cubic KNbO3; PBE; volume: 13.0 Å3/atom; vs experiment: KNbO3 (P4mm): volume = 12.98 Å³/atom (diffraction)
Si5Ge3 in P-43m, biaxially strained by +1.2% in the (111) plane; PBE; me*: 0.33 m_0
Pb2ZrTiO6 in P4/mmm, 5 GPa, Cmmm starting geometry; PBE; a-axis lattice constant: 5.695 Å; unit-cell parameter c: 4.067 Å; crystal density: 8.177 g/cm³; mean NN distance: 2.153 Å; shortest distance between lead and a neighbouring atom: 2.848 Å
zircon-type ScPO4; r2SCAN (remark: doubtful); me*: 4.75 m_0
ScCuCo2S4 in P4/mmm; PBE; magnetic moment per atom: 0.15 μB/atom
NbPF in P-6m2; PBE+D3(BJ) (remark: doubtful); unit-cell parameter c: 12.75 Å
CdSiN2 in R3m; PBE; crystal density: 5.575 g/cm³; mean NN distance: 1.846 Å; a-axis lattice constant: 3.169 Å; unit-cell parameter c: 17.32 Å; average Cd-site bond length (4 nearest neighbors): 2.210 Å
RuCo2NiSi8 in C2/m; PBE; ΔEf: -0.40 eV/atom
HfNb5N6 in P-6m2, uniaxial [11-20] strain of +1.2%; PBEsol; a-axis lattice constant: 2.980 Å; unit-cell parameter c: 16.46 Å; crystal density: 9.464 g/cm³; mean NN distance: 2.190 Å; shortest Nb–X distance (X in the first shell): 2.173 Å; longest Nb bond length in the first coordination shell: 2.213 Å
AlTaO4 in Pbcn; MACE-MPA-0 (machine-learned potential) (remark: without LO-TO splitting); highest-frequency Γ mode without LO–TO splitting: 813 cm-1
Sc3CoC4 in Immm, uniaxial [100] strain of -3%; PET-OMat-S (machine-learned potential); volume: 11.0 Å3/atom; vs experiment: unstrained Sc3CoC4 (Immm): volume = 11.11 Å³/atom (293 K, diffraction)
LaMnGa2 in P4/mmm; PBEsol; computed Eg: 0.00 eV
GaVO4 in Cmmm; PBE; ΔEf: -1.99 eV/atom
Lu3CuS3Te2 in P-62m, biaxially strained by +3% in the (10-10) plane; LDA (remark: doubtful); reciprocal of the direction-averaged inverse hole effective mass: 1.090 m_0
Mg6SnP in Amm2; rSCAN; computed Eg: 0.00 eV
Ti3Sn in Pm-3m; revPBE; mean density of states in a window of roughly ±0.2 eV centred on EF: 1.420 states/eV per atom; average vF: 1.799 10⁵ m/s
AlInO3 in R3c; LDA; ΔEf: -2.60 eV/atom
cubic perovskite SrVO3, without spin polarization; PBEsol; mean density of states in a window of roughly ±0.4 eV centred on EF: 0.327 states/eV per atom; energy difference E − EFM (reference initialized as FM): 10.74 meV per V atom
Pt5InAs in P4/mmm; PBE; a-axis lattice constant: 4.059 Å; unit-cell parameter c: 7.155 Å; crystal density: 16.42 g/cm³; mean NN distance: 2.637 Å; shortest As–X distance (X in the first shell): 2.544 Å; longest As bond length in the first coordination shell: 2.544 Å; vs experiment: a = 3.997, c = 7.055 Å (tetragonal)
WC in P63mc, (0001) biaxial strain, ε∥ = +2%, ε⊥ = 0; r2SCAN; computed Eg: 0.00 eV; vs experiment: unstrained WC (P-6m2): band gap = 0 eV (a metal, no gap)
Mg2Hg2Se3Te in Cm; GLLB-SC; me*: 0.13 m_0
HfZrGe2O8 in Cm; PBE; ΔEf: -2.47 eV/atom
Li2NbSbO6 in R3; PBE; ΔEf: -1.94 eV/atom
Mg2SSe in P3m1; PBEsol; lowest optical-branch frequency at the BZ center (negative for an imaginary mode): 69.00 cm-1; mean high-frequency relative permittivity: 4.434
HfTaC2 in R-3m, (0001) biaxial strain, ε∥ = -1.5%, ε⊥ = 0; PBE; mean NN distance: 2.245 Å; shortest Hf–X distance (X in the first shell): 2.272 Å; longest Hf bond length in the first coordination shell: 2.294 Å
PtNiSi2 in Pmc21; PET-OMat-S (machine-learned potential); volume: 13.7 Å3/atom
YVCoAu in Amm2; PBE; volume: 19.3 Å3/atom
rock-salt AgCl; r2SCAN; mean high-frequency relative permittivity: 4.523; vs experiment: electronic permittivity = 3.92 (298 K)
Ti4Pt3PdSi8 in Pm; PET-OMat-S (machine-learned potential); ΔEf: -0.50 eV/atom
Rb2NiTe2 in Immm, +1.5% shear strain between [100] and [010]; PET-MAD-S 1.6 (machine-learned potential) (remark: without LO-TO splitting); highest-frequency Γ mode without LO–TO splitting: 242 cm-1
In3AlO6 in R3, biaxially strained by -3.6% in the (0001) plane; MACE-MPA-0 (machine-learned potential); volume: 11.4 Å3/atom
Li8PbO6 in R-3; PBEsol (remark: doubtful); reciprocal of the direction-averaged inverse hole effective mass: 1.521 m_0